crystal; symmetry; case; method; remark; result; experimental value
Ge2Si; P3m1; Sb incorporated on the Si sublattice (Sb_Si) (site 3 of 4), 1/12 substitution; PET-OMAD-S (machine-learned potential); -; substitution energy 0.75 eV; -
Co3PdSi4; R3; Ga incorporated on the Co sublattice (Ga_Co), 1/12 substitution; DFT-PBEsol; -; substitution energy 3.26 eV; -
ordered BaHf0.5Zr0.5O3; P4/mmm; neutral O-site vacancy (V_O) (next to 2 Zr), 30-atom supercell; DFT-PBE; -; "mean outward shift of the defect site's first shell of neighbours 0.020 Å; largest shift of a host atom 0.062 Å"; -
L10 NiPt; P4/mmm; -; DFT (LDA); -; "density of states within about 0.2 eV of the Fermi level 1.726 states/eV per atom; spin polarisation near the Fermi level -44.80 %; largest spin moment on one atom 0.639 μB"; Ni0.5Pt0.5 (alloy, Fm-3m): ordered moment = 0.28 μB (for Ni, magnetic diffuse neutron scattering)
1T-TaS2; -; isolated sheet, 3 monolayers; PBE+D3(BJ); -; cleavage energy 0.62 J/m²; -
B3Al4NAs6; Cm; In incorporated on the B sublattice (In_B) (site 1 of 3), 1/9 substitution; DFT-r2SCAN; -; "theoretical widest gap near the Fermi level 0.330 eV; theoretical gap between filled and empty levels 0.330 eV"; -
ordered Cd0.8Hg0.2S0.2Se0.8; R3m; (11-20) surface, 8.6 Å thick film; PET-OMat-S (machine-learned potential); -; surface energy 0.23 J/m²; -
ordered Mo0.5W0.5S2; C2/m; -; DFT-HSE06; -; theoretical band gap 1.34 eV; Mo0.5W0.5S2 (alloy, P63/mmc): band gap = 1.4 eV (photoluminescence at ambient conditions)
W2CSi; P-6m2; (11-20) surface, 10.4 Å thick film; DFT-r2SCAN; -; work function 4.52 eV; -
LaNiSi2; Cmcm; (001) surface, 8.2 Å thick film; DFT-r2SCAN; -; density of states within about 0.2 eV of the Fermi level 0.543 states/eV per atom; -
ordered Ga0.5Al0.5P0.75As0.25; R3m; neutral Al-site vacancy (V_Al) (next to 3 As and 1 P), 32-atom supercell; DFT-PBE; doubtful; "net spin moment of the cell 0.260 μB; largest spin moment on one atom 0.062 μB"; -
Ba2SrTi3O9; Pmm2; neutral Ba-site vacancy (V_Ba), 30-atom supercell; PBE0; doubtful: the moment doesn't fit the electron count, so bands are partly filled on this k-mesh; "theoretical widest gap near the Fermi level 2.923 eV; theoretical gap between filled and empty levels 0.000 eV; net spin moment of the cell 1 μB; largest spin moment on one atom 0.202 μB"; -